{"formula": "Tl3BiTe4", "sg": "I4/mmm, no. 139", "xc": "r2SCAN", "volume [Å³ per atom]": 33.7}
{"formula": "In2GaSe3", "sg": "C2/m, no. 12", "xc": "rVV10", "volume [Å³ per atom]": 28.7}
{"formula": "Ba4TeSe3", "sg": "R-3m, no. 166", "xc": "PBEsol", "volume [Å³ per atom]": 36.7}
{"formula": "In6GaAlAs8", "sg": "R3m", "xc": "r2SCAN", "volume [Å³ per atom]": 27.0}
{"formula": "Cd3Zn2S4Se", "sg": "R3m, no. 160", "case": "ε_[11-20] = -1.5%, uniaxial", "xc": "HSE06", "volume [Å³ per atom]": 23.7}
{"formula": "niobium monoarsenide", "sg": "I4_1md, no. 109", "case": "(100) in-plane biaxial strain of -1.2%", "xc": "HISS+SOC", "volume [Å³ per atom]": 16.8, "experiment": "unstrained NbAs (I41md): volume 17.39 Å³/atom (diffraction)"}
{"formula": "Y3Ru2Au", "sg": "P4/mmm", "xc": "PET-OMAD-S (machine-learned potential)", "volume [Å³ per atom]": 20.0}
{"formula": "LaMnSi2", "sg": "Cmcm, no. 63", "xc": "PBEsol", "volume [Å³ per atom]": 17.9, "experiment": "volume 18.86 Å³/atom (293 K, diffraction)"}
{"formula": "Cs2NaInCl4", "sg": "P2/m", "xc": "r2SCAN", "volume [Å³ per atom]": 34.5}
{"formula": "Ga2AlBN4", "sg": "P-42m, no. 111", "xc": "HSE06", "volume [Å³ per atom]": 9.5}
{"formula": "orthorhombic ZnGeN2", "sg": "Pna21", "case": "+0.75% biaxial strain in the (001) plane", "xc": "PBEsol", "volume [Å³ per atom]": 11.4, "experiment": "unstrained ZnGeN2 (Pna21): volume 11.40 Å³/atom (diffraction)"}
{"formula": "SiSn", "sg": "C2/c, no. 15", "xc": "r2SCAN", "volume [Å³ per atom]": 26.8}
{"formula": "scheelite scandium orthovanadate", "xc": "HSE06", "volume [Å³ per atom]": 10.4, "experiment": "ScVO4 (I41/amd): volume 11.72 Å³/atom (diffraction)"}
{"formula": "sulvanite-type copper niobium sulfide", "xc": "PET-OMat-S+D3(BJ) (machine-learned potential)", "volume [Å³ per atom]": 19.6, "experiment": "volume 20.80 Å³/atom (294 K, diffraction)"}
{"formula": "LaYS2", "sg": "R-3m, no. 166", "xc": "SevenNet-l3i5 (machine-learned potential)", "volume [Å³ per atom]": 23.3}
{"formula": "LaPdZnGe2", "sg": "I-4m2", "case": "+1% biaxial strain in the (110) plane", "xc": "PET-MAD-S 1.6 (machine-learned potential)", "volume [Å³ per atom]": 19.4}
{"formula": "ZrTi2Si2", "sg": "P4/mbm, no. 127", "xc": "BEEF-vdW", "volume [Å³ per atom]": 16.3}
{"formula": "V2Ag2C", "sg": "R-3m, no. 166", "xc": "PET-OMat-S (machine-learned potential)", "volume [Å³ per atom]": 13.8}
{"formula": "CaLa2Zn", "sg": "P4/mmm", "case": "-1.6% biaxial strain in the (100) plane", "xc": "MS-PBEl", "volume [Å³ per atom]": 33.2}
{"formula": "InAl3P3Sb", "sg": "Pmm2, no. 25", "xc": "r2SCAN+rVV10", "volume [Å³ per atom]": 23.6}
{"formula": "Sr3Hf2PbO9", "sg": "P-3m1, no. 164", "xc": "r2SCAN", "volume [Å³ per atom]": 14.3}
{"formula": "AsP", "sg": "P-3m1, no. 164", "xc": "optB88-vdW", "volume [Å³ per atom]": 24.2}
{"formula": "Nb6MoPt", "sg": "Pm-3, no. 200", "xc": "HSE06", "volume [Å³ per atom]": 17.3}
{"formula": "SnGeSSe3", "sg": "Pm, no. 6", "xc": "rev-vdW-DF2", "volume [Å³ per atom]": 24.2}